## hcp europium (space group P6_3/mmc)
r2SCAN meta-GGA results
atomic volume: 42.7 Å^3/atom
measured: Eu (Im-3m): volume 47.13 Å³/atom (5 K, diffraction)

## LaIr3AuB (space group P6/mmm)
r2SCAN meta-GGA results
spectral extent of optical hyperbolicity: 0.00 eV
avg. Im ε_inter for λ from 800 to 2500 nm: 42

## ZnGa4Al (space group C2/c)
r2SCAN meta-GGA results
absorption cross section per unit volume of a small sphere in water from 400 to 700 nm: 3.5 μm²/μm³
absorption cross section per unit volume of a small sphere in water from 700 to 1350 nm: 1.0 μm²/μm³

## YScSe3 (space group Cmcm)
r²SCAN shifted to the HSE06 gap results
index of refraction along a at a wavelength of 589 nm: 3.43
index of refraction for b-polarized light (589 nm): 3.35
refractive index nc at 589 nm: 3.26

## PbBi2F8 (space group C2/m)
r²SCAN shifted to the HSE06 gap results
direct absorption edge (α = 1 μm⁻¹): 5.93 eV
calculated absorption edge offset above Eg: 0.20 eV
direct absorption edge (α = 10 μm⁻¹): 6.19 eV
direct absorption coefficient at 589 nm: 0.00 per μm
η_max of an ideal 0.5 μm thick solar cell (direct transitions only): 0.0 %

## Y2Ni2Ag3 (space group Cmmm)
r2SCAN meta-GGA results
single-crystal elastic constant C11: 117 GPa
single-crystal elastic constant C12: 69.5 GPa
single-crystal elastic constant C13: 77.0 GPa
single-crystal elastic constant C22: 161 GPa
single-crystal elastic constant C23: 62.4 GPa
single-crystal elastic constant C33: 104 GPa

## YAgS2 (space group P-42_1m)
r²SCAN + SOC results
Eg (r2SCAN+SOC): 1.62 eV

## Sr2Au15In2 (space group R-3m)
r2SCAN meta-GGA results
lightness (L*): 83
CIELAB a*: 4
CIELAB b* (+ yellow, − blue): 10
CIELAB chroma: 11

## C2H6O6P2Pu (space group P2_1/c)
r²SCAN+rVV10 results
electron occupation of the 2p subshell per carbon atom: 3.6
centre of gravity of the occupied C 2p states with respect to the top of the valence band: -4.41 eV
electron occupation of the 3p subshell per phosphorus atom: 1.1
centre of gravity of the occupied P 3p states with respect to the top of the valence band: -5.47 eV
electron occupation of the 2p subshell per oxygen atom: 4.9
centre of gravity of the occupied O 2p states with respect to the top of the valence band: -3.27 eV

## Na3Tm2BiS6 (space group C2/m)
r²SCAN shifted to the HSE06 gap results
remark: 4f levels left out
direct absorption edge (α = 1 μm⁻¹): 3.94 eV
calculated absorption edge offset above Eg: 0.32 eV
direct absorption edge (α = 10 μm⁻¹): 4.04 eV
direct absorption coefficient at 589 nm: 0.00 per μm
η_max of an ideal 0.5 μm thick solar cell (direct transitions only): 0.0 %

## KInSiF6 (space group P312)
r2SCAN meta-GGA results
me* in the ab plane: 1.3 m_0
effective mass of electrons along the crystallographic c axis: 0.49 m_0

## Zr6IrGe2 (space group P-62m)
r2SCAN meta-GGA results
distance between the nearest zirconium and iridium atoms: 2.67 Å
distance between the nearest zirconium and germanium atoms: 2.87 Å

## YPt3B (space group P4mm)
r2SCAN meta-GGA results
reflectivity (450 nm): 60 %
reflectivity (550 nm): 62 %
reflectivity (633 nm): 65 %
reflectivity (650 nm): 64 %

## V2PTe2 (space group R-3m)
r²SCAN+rVV10 results
partial DOS of V 3d states at EF per eV and V atom: 0.70
partial DOS of P 3p states at EF per eV and P atom: 0.092
partial DOS of Te 5s states at EF per eV and Te atom: 0.004
partial DOS of Te 5p states at EF per eV and Te atom: 0.22

## V3SeCl7 (space group Cm)
r²SCAN+U+rVV10 shifted to the HSE06 gap results
calculated absorption edge offset above Eg: 0.00 eV
direct absorption edge (α = 10 μm⁻¹): 2.52 eV
direct absorption coefficient at 589 nm: 0.00 per μm
η_max of an ideal 0.5 μm thick solar cell (direct transitions only): 16.4 %

## K4Pa3NpN8 (space group R-3m)
r2SCAN meta-GGA results
electron occupation of the 6d subshell per neptunium atom: 1.8
centre of gravity of the occupied Np 6d states with respect to the top of the valence band: -3.03 eV
electron occupation of the 5f subshell per neptunium atom: 3.7
centre of gravity of the occupied Np 5f states with respect to the top of the valence band: -1.20 eV
electron occupation of the 2p subshell per nitrogen atom: 3.9
centre of gravity of the occupied N 2p states with respect to the top of the valence band: -2.40 eV